First-principles data

When CGe₃PbSi₃ (space group Pmm2) ((100)-plane biaxial strain: +3.6%, cell clamped out of plane) is calculated with r²SCAN, the lowest zone-center optical phonon frequency (negative if imaginary) is 77.47 cm⁻¹.
When CdHgZn2Se4 (space group Cm) is calculated with PBEsol, the lowest zone-center optical phonon frequency (negative if imaginary) is 24.06 cm⁻¹.
When BGa₄InP₆ (space group P3m1) is calculated with r²SCAN, the lowest zone-center optical phonon frequency (negative if imaginary) is 46.68 cm⁻¹, the lattice thermal conductivity (κxx + κyy + κzz)/3 at 300 K is 8.332 W/(m K), the lattice thermal conductivity perpendicular to the c axis at 300 K is 8.584 W/(m K) and the directionally averaged lattice thermal conductivity at 300 K without isotope scattering is 8.492 W/(m K).
When Ge4Si (space group C2/m) is calculated with PET-OMat-S (machine-learned potential), the lattice thermal conductivity (κxx + κyy + κzz)/3 at 300 K is 35.98 W/(m K) and the directionally averaged lattice thermal conductivity at 300 K without isotope scattering is 40.23 W/(m K).
We ran r²SCAN on hexagonal La2O3 (space group P-3m1) (remark: without LO-TO splitting) and found that its maximum zone-center phonon frequency (no LO-TO splitting) is 441 cm⁻¹. Experiment gives it a highest zone-centre phonon of 408 cm⁻¹ (single crystal, Raman spectroscopy).
When Nb₄Rh (space group I4/m) is calculated with vdW-DF-cx, the V/N is 16.8 Å³/atom.
When TiAl3-type Ga₃Nb is calculated with r²SCAN, the volumetric mass density is 8.003 g/cm3, the mean nearest-neighbour distance is 2.681 Å and the mean Ga–neighbor distance (12 nearest neighbors) is 2.820 Å.
We ran r²SCAN on O₄SbSc (space group Cmmm) (ε_[010] = -1.6%, uniaxial) and found that its lowest zone-center optical phonon frequency (negative if imaginary) is 116.5 cm⁻¹, its lattice thermal conductivity (κxx + κyy + κzz)/3 at 300 K is 38.29 W/(m K) and its directionally averaged lattice thermal conductivity at 300 K without isotope scattering is 38.52 W/(m K).
We ran r²SCAN50 on AlIn₃P₃Sb (space group Pmm2) ((100)-plane biaxial strain: +3%, cell clamped out of plane) and found that its calculated smallest valence-to-conduction band gap at the same k-point is 3.003 eV, its E(ε) − E(0) is 24.78 meV atom⁻¹ and its mean biaxial stress (tension positive) is 4.849 GPa.
When Fr2Na3BrCl4 (space group Cm) is calculated with r²SCAN (remark: doubtful), the mh* (harmonic average over directions) is 2.296 m0.
We ran r²SCAN on Mg2Cd5STe6 (space group R3m) (+2.4% biaxial strain in the (0001) plane) and found that its V/N is 34.2 Å³/atom.
We ran PET-OMat-S (machine-learned potential) on Ti3AlB (space group Pm-3m) (remark: without LO-TO splitting) and found that its maximum zone-center phonon frequency (no LO-TO splitting) is 705 cm⁻¹.